Simulation summary

DFT-r2SCAN gives ZrN [#194] a mean atomic volume of 12.1 Å³/atom. As measured, ZrN (Fm-3m) has a volume of 11.99 Å³/atom (diffraction).
DFT-PBEsol predicts that LaIrGe [#109] (ε_[001] = +1.6%, uniaxial) has a mean atomic volume of 22.1 Å³/atom.
DFT-PBE predicts that ZrW2TiSi4 [Pm] (+0.75% biaxial strain in the (001) plane) has a mean atomic volume of 15.3 Å³/atom.
PET-OMat-S (machine-learned potential) gives ordered Ga₀.₅Al₀.₅N [#156] ((0001) plane strained biaxially by +0.75%) a mean atomic volume of 11.3 Å³/atom.
rigid-ion Morse (force field) gives ZnSiO₃ [#12] (ε_[010] = +1%, uniaxial) (remark: doubtful: it relaxed to a cell whose proportions differ from the given one's by over 8%) a mean atomic volume of 10.8 Å³/atom. Experiment gives unstrained ZnSiO3 (C2/c) a volume of 11.05 Å³/atom (diffraction).
rev-vdW-DF2 predicts that In₂GaSeS₃ [#156] has a mean atomic volume of 25.2 Å³/atom.
DFT-r2SCAN gives BiOBr [Pnma] (+2.25% biaxial strain in the (001) plane) a mean atomic volume of 23.2 Å³/atom. Experimentally, unstrained BiOBr (P4/nmm) has a volume of 20.64 Å³/atom (diffraction).
WC gives AlCu [#221] (starting from the P4/mmm structure) a mean atomic volume of 12.9 Å³/atom. Experimentally, AlCu (C2/m) has a volume of 14.03 Å³/atom (diffraction).